Computed values

When GaBP2 in P3m1 is calculated with GGA-PBEsol (remark: doubtful), the mean electronic relative permittivity is 10.50 and the long-wavelength refractive index (mean over directions) is 3.240.

We ran r²SCAN on Al<sub>2</sub>FeLuO<sub>6</sub> in R32, rhombohedral (remark: not the ground state) and found that its largest spin moment on one atom is 4.081 μB.

We ran GGA-PBEsol on Zn<sub>4</sub>HgS<sub>3</sub>Se<sub>2</sub> in Cm, monoclinic (remark: doubtful: the gap is so narrow that the bands may be inverted) and found that its hole mass (harmonic mean over directions) is 0.185 m_e.

When CoFeB<sub>2</sub> in P2<sub>1</sub>/m, monoclinic (-0.8% biaxial strain parallel to (001)) is calculated with GGA-PBE, the longest distance from B to its first shell of neighbours is 1.807 Å and the strain normal to the (001) plane is 0.925 %.

When TiSSe in P3m1, trigonal is calculated with optB88-vdW, the lowest optical phonon at the zone centre (negative if imaginary) is 119.3 cm⁻¹.

We ran r²SCAN on VTaO<sub>5</sub> in P2<sub>1</sub>/m, monoclinic (-1% uniaxial strain parallel to [100]) and found that its lattice constant a is 3.877 Å, its lattice constant b is 3.726 Å, its lattice constant c is 12.43 Å, its density is 5.767 g/cm³, its mean distance to the nearest neighbour is 1.814 Å and its longest distance from Ta to its first shell of neighbours is 2.241 Å.

We ran GGA-PBE on TiHfPb<sub>2</sub>O<sub>6</sub> in P4mm, tetragonal (remark: doubtful) and found that its lattice constant c is 4.315 Å.

When TiVS3Se in P3m1 is calculated with SevenNet-0 (machine-learned potential) (remark: doubtful: it includes the strain energy of another functional's geometry), the formation energy is -0.9 eV per atom.

When SrMg2N2 in P-3m1 (-3.6% biaxial strain in the (0001) plane, other dimensions held) is calculated with GGA-PBEsol, the calculated band gap is 1.9 eV.

We ran GGA-PBEsol on D023 ZrAl3 in I4/mmm (+2% biaxial strain in the (001) plane) and found that its strain normal to the (001) plane is -0.901 %.

When IrRu<sub>2</sub>NbO<sub>8</sub> in Cmm2, orthorhombic (-1% uniaxial strain parallel to [001]) is calculated with GGA-PBE, the density of states within about 0.4 eV of the Fermi level is 0.477 states/eV per atom.

We ran PET-OMat-S (machine-learned potential) on NbHf<sub>3</sub>O<sub>8</sub> in P2/m, monoclinic and found that its volume is 13 Å³ per atom.

When Sr2HgB2O6 in R-3m (-2% biaxial strain in the (0001) plane) is calculated with PET-OMAD-S+D3(BJ) (machine-learned potential), the energy relative to the unstrained cell is 8.542 meV/atom and the mean in-plane stress, positive in tension is -5.626 GPa.

When MoLaZnTlO<sub>6</sub> in F-43m, cubic is calculated with GGA-PBE, the volume is 13 Å³ per atom.

In the lab, TaC (Fm-3m) shows a volume of 11.04 Å³/atom (diffraction). When rock salt TaC is calculated with RPBE, the volume is 11 Å³ per atom.

We ran r²SCAN on InSc<sub>2</sub>YN<sub>4</sub> in P4mm, tetragonal (-0.75% biaxial strain parallel to (001)) and found that its volume is 13 Å³ per atom.

When ZnMgCl<sub>4</sub> in C2/m, monoclinic (-1.6% biaxial strain parallel to (100)) is calculated with PBE+D3(BJ), the lowest optical phonon at the zone centre (negative if imaginary) is 92.12 cm⁻¹.

When TiNbCo4 in F-43m is calculated with GGA-PBEsol, the formation energy is -0.3 eV per atom.

When bridgmanite (MgSiO<sub>3</sub>) is calculated with GGA-PBE (remark: doubtful: it includes the strain energy of another functional's geometry), the energy relative to the C2/m structure is -28.39 meV/atom.

Measurements on SnSe (alpha-SnSe, GeS type, orthorhombic Pnma) find a bulk modulus of 31.1 GPa (synchrotron powder XRD in DAC). We ran r²SCAN on rock salt SnSe and found that its bulk modulus is 54 GPa.

We ran r²SCAN on AlNi<sub>2</sub>W in Fm-3m, cubic (remark: without LO-TO splitting) and found that its highest zone-center phonon is 313 cm⁻¹.

We ran GGA-PBE on hexagonal VB<sub>2</sub> (-0.8% uniaxial strain parallel to [1-100]) and found that its lowest optical phonon at the zone centre (negative if imaginary) is 465.4 cm⁻¹.

We ran DFT-LDA on Al<sub>3</sub>In<sub>2</sub>As<sub>5</sub> in R3m, rhombohedral (+2% biaxial strain parallel to (0001)) and found that its electron effective mass is 0.04 electron masses.

We ran DFT-LDA on bcc Ta and found that its density of states within about 0.2 eV of the Fermi level is 1.286 states/eV per atom and its mean Fermi velocity is 6.286 10⁵ m/s.